rhombohedral CoPt₂Al [R3m, #160], on the lattice of CoPt2Ni
functional: DFT-PBEsol
calculated electronic band gap: 0.00 eV

trigonal ordered Ga₀.₅Al₀.₅Sb [P3m1, #156], -1.5% biaxial strain in the (11-20) plane
functional: rSCAN
calculated electronic band gap: 0.30 eV

GaAl2N3 [Cm], Cm order with 50% unlike pairs
functional: PBE+D3
calculated electronic band gap: 3.42 eV
expt.: GaAl2N3 (alloy, P63mc): band gap 4.87 eV (film, optical transmittance and reflectance)

tetragonal Sc₂ZnSn [P4/mmm, #123], on the lattice of Sc2ZnPb
functional: PW91+SOC
calculated electronic band gap: 0.00 eV

tetragonal GaBN₂ [P4̄m2, #115]
functional: DFT-HSE06
calculated electronic band gap: 4.40 eV

trigonal WMo₃S₇Se [P3m1, #156]
functional: HSE06@PBE
calculated electronic band gap: 1.07 eV

Ga2AlAs2Sb [Imm2], -2.25% uniaxial strain along [100], other dimensions held
functional: HSE06@PBE
calculated electronic band gap: 1.07 eV

trigonal In₂Ga₄As₅Sb [P3m1, #156], +1% uniaxial strain along [11-20]
functional: DFT-HSE06
remark: doubtful: the step to a band edge, which was taken from another method's bands, may not hold here
calculated electronic band gap: 0.00 eV

4H-SiC, at 6 GPa
functional: HSE06@PBE
calculated electronic band gap: 3.22 eV
expt.: SiC (4H, P63mc) at ambient pressure: band gap 3.2 eV (indirect)

W3MoTe8 [Pm], -3% uniaxial strain along [100]
functional: PBE+D3(BJ)
calculated electronic band gap: 0.00 eV

cubic BaSrZrSnO₆ [F4̄3m, #216], -0.8% biaxial strain in the (001) plane
functional: DFT-PBE
calculated electronic band gap: 4.53 eV

orthorhombic HfGeO₄ [Cmmm, #65], on the lattice of TiGeO4
functional: DFT-r2SCAN
calculated electronic band gap: 2.51 eV

orthorhombic ordered Na₀.₂₅Cs₀.₇₅H [Pmmm, #47]
functional: HSE06@PBE
calculated electronic band gap: 2.56 eV

CsGaOSe [Pmm2], at 1.5 GPa
functional: DFT-PBEsol
calculated electronic band gap: 0.00 eV

ScTiC2 [R-3m]
functional: PBE+SOC
calculated electronic band gap: 0.00 eV

SiO2 [C2]
functional: HSE06@PBE
calculated electronic band gap: 7.47 eV
expt.: SiO2 (phase not stated): band gap 9.0 eV (indirect)

rhombohedral VNb₃N₄ [R3̄m, #166], at 4 GPa
functional: DFT-r2SCAN
calculated electronic band gap: 0.00 eV

rhombohedral ordered MoS₁.₇₅Se₀.₂₅ [R3m, #160]
functional: DFT-r2SCAN
calculated electronic band gap: 0.00 eV

hexagonal MnRh₃B₂C₂ [P6̄m2, #187], -2.4% uniaxial strain along [0001]
functional: PW91
calculated electronic band gap: 0.00 eV

Na5H7Se4O18 [P-1], +1.2% biaxial strain in the (010) plane
functional: DFT-PBEsol
calculated electronic band gap: 3.33 eV

PbHgS2 [R3m]
functional: HSE06@PBE
calculated electronic band gap: 1.47 eV

trigonal K₂Sn₂AsSb [P3m1, #156]
functional: PW91
calculated electronic band gap: 0.25 eV

monoclinic NbCl₅ [P2₁/c, #14]
functional: optB88-vdW
calculated electronic band gap: 2.01 eV
expt.: NbCl5 (C2/m): band gap 2.7 eV

β-Sn₃N₄
functional: RPBE
calculated electronic band gap: 0.20 eV
expt.: Sn3N4 (Fd-3m): band gap 1.6 eV (powder, soft X-ray absorption and emission spectroscopy)

tetragonal Hf₄Sn₂SiGeO₁₆ [P4̄m2, #115], -1.6% uniaxial strain along [110]
functional: TPSS
calculated electronic band gap: 3.38 eV

orthorhombic W₂MoO₉ [Cmmm, #65], +2.4% uniaxial strain along [010]
functional: DFT-PBE
calculated electronic band gap: 0.24 eV

orthorhombic In₃P₂As [Imm2, #44]
functional: GW (G0W0@PBE)
calculated electronic band gap: 0.81 eV

rhombohedral BiAlO₃ [R3c, #161], -2.4% uniaxial strain along [0001]
functional: HSEsol
calculated electronic band gap: 3.89 eV

rock-salt CsCl
functional: DFT (LDA)
calculated electronic band gap: 4.59 eV
expt.: CsCl (Pm-3m): band gap 8.3 eV

Sb2Te3 [R-3m], -2% biaxial strain in the (0001) plane
functional: HSEsol
calculated electronic band gap: 0.00 eV
expt.: unstrained Sb2Te3 (R-3m): band gap 0.3 eV (300 K)

monoclinic YInAl₂N₄ [Cm, #8], on the lattice of YInGa2N4
functional: DFT-PBE
calculated electronic band gap: 1.30 eV

defect chalcopyrite CdAl2S4 [I-4], +2.4% biaxial strain in the (110) plane
functional: PBEsol+D3
calculated electronic band gap: 2.55 eV
expt.: unstrained CdAl2S4 (I-4): band gap 3.82 eV (single crystal, 295 K, transmittance and reflectance)